DFT results

Within r2SCAN, ordered GeZr0.5Ti0.5O3 (space group #123) (remark: doubtful: it includes the strain energy of another functional's geometry) is found to have a formation energy of -2.14 eV atom⁻¹.
Ge2Sb2Te5 (space group #8) (+1% biaxial strain in the (001) plane) was studied in PBEsol (remark: doubtful), where its total energy per atom referenced to zero strain equals 1.737 meV atom⁻¹.
ordered Si0.5Sn0.5 (space group #156) (+1.5% biaxial strain in the (0001) plane) was studied in WC, where its N(E) within ~0.2 eV of EF equals 0.160 states/eV per atom.
L12 NbRh3 (at 7.5 GPa) was studied in PET-OMat-S (machine-learned potential), where its longitudinal wave velocity of the polycrystalline aggregate equals 6.421 km/s, its aggregate shear-wave velocity VS equals 3.618 km/s and its elastic Debye temperature θD equals 492.8 K.
Experimentally, ZnRh2O4 (Fd-3m) has a band gap of 2.1 eV (normal spinel, approximate value, ligand-field gap). ZnRh2O4 spinel was studied in HSE06, where its computed energy gap equals 2.91 eV.
Cu2YGaS4 (space group #82) was studied in SevenNet-l3i5 (machine-learned potential), where its stiffness matrix element C44 equals 15.70 GPa.
Measurements on SrCu2As2 (I4/mmm) find a band gap of 0 eV (a metal, no gap). SrCu2As2 (space group #139) was studied in revPBE, where its computed energy gap equals 0.00 eV.
W3AlC2 (space group #194) was studied in PBE, where its atomic volume equals 12.5 Å^3/atom.